Simulation summary

LDA run on CeCu3GaAl in P2/m, -1.2% biaxial strain in the (010) plane finished: atomic volume = 15.0 Å³ per atom
GW (G0W0@PBE) run on HgPbS2 in R3m finished: theoretical lowest direct bandgap = 1.286 eV
LDA run on GdOBr in P4/nmm, -3% biaxial strain in the (001) plane finished: maximum atom-resolved spin moment = 6.872 μ_B
GFN1-xTB (tight binding) run on wurtzite copper(I) iodide, under uniaxial strain of +1% in the [0001] direction finished: atomic volume = 29.8 Å³ per atom; vs measured: unstrained CuI (P63mc): volume 28.51 Å³/atom (diffraction)
PBEsol run on TiVO4 in I-4m2, +2.4% biaxial strain in the (110) plane, other dimensions held finished: mean distance to the closest neighbouring atom = 1.939 Å, shortest V–X distance (X in the first shell) = 1.933 Å, largest V–ligand distance in the first coordination shell = 1.943 Å
PBEsol run on cristobalite-type BPO4 in I-4, +1.6% biaxial strain in the (001) plane finished: electron band mass = 0.58 m_e
LAK run on CrRe2 in P-3m1 finished: atomic volume = 14.2 Å³ per atom
GW (G0W0@PBE) run on NbTaO5 in Cm finished: theoretical bandgap = 3.49 eV
PBEsol run on PtPb in P63/mmc finished: resistivity–mean free path product in the basal plane = 8.565 10⁻¹⁶ Ω m², ρ × λ parallel to the c axis = 14.80 10⁻¹⁶ Ω m²
PBE run on Fe3Nb2Si in P-3m1 finished: formation enthalpy = -0.42 eV atom⁻¹
r2SCAN run on W3Mo5N8 in Cm finished: atomic volume = 10.2 Å³ per atom
HSE06@PBE run on CdBiO2Cl in P21/m finished: theoretical lowest direct bandgap = 4.165 eV
LDA run on SnWS4 in Pmma finished: electronic DOS in a window of about ±0.4 eV centered on the Fermi energy = 0.331 states/eV per atom
PET-MAD-S 1.6 (machine-learned potential) run on cubic BaTiO3 in Pm-3m, at 4 GPa finished: atomic volume = 12.5 Å³ per atom; vs measured: BaTiO3 (Pm-3m) at ambient pressure: volume 12.87 Å³/atom (diffraction)
SevenNet-0 (machine-learned potential) run on Sr2Ca2Sb2O in Imm2 finished: atomic volume = 28.6 Å³ per atom
r2SCAN run on AlScLa2O6 in I4/m, biaxially strained by +2% in the (001) plane finished: theoretical bandgap = 4.17 eV
PBE run on PbLaLiP2 in Pmmm finished: electronic DOS in a window of about ±0.2 eV centered on the Fermi energy = 0.296 states/eV per atom
PET-OMAD-S (machine-learned potential) run on GaAlAsSb in C2/m (remark: without LO-TO splitting) finished: top zone-centre optical mode = 202 1/cm
MACE-MPA-0+D3(BJ) (machine-learned potential) run on zirconium silicon sulfide (ZrSiS) in P4/nmm, biaxially strained by -1.2% in the (001) plane finished: lowest zone-centre optic mode frequency (negative when imaginary) = 146.9 1/cm
PBEsol run on Sc3InN4 in C2/m, -1% biaxial strain in the (001) plane finished: elastic strain energy = 3.186 meV/atom, mean in-plane stress (negative in compression) = -4.436 GPa
TPSS run on Cu2YKO4 in Amm2 (remark: doubtful: it includes the strain energy of another functional's geometry) finished: formation enthalpy = -1.49 eV atom⁻¹
LDA run on Co9MoTa2 in R3m finished: formation enthalpy = -0.28 eV atom⁻¹
LDA run on Ti2Sb in I4/mmm finished: electronic DOS in a window of about ±0.2 eV centered on the Fermi energy = 0.965 states/eV per atom
r2SCAN+D3(BJ) run on Sn2S2SeTe in P3m1, -0.75% biaxial strain in the (0001) plane finished: electronic DOS in a window of about ±0.2 eV centered on the Fermi energy = 0.218 states/eV per atom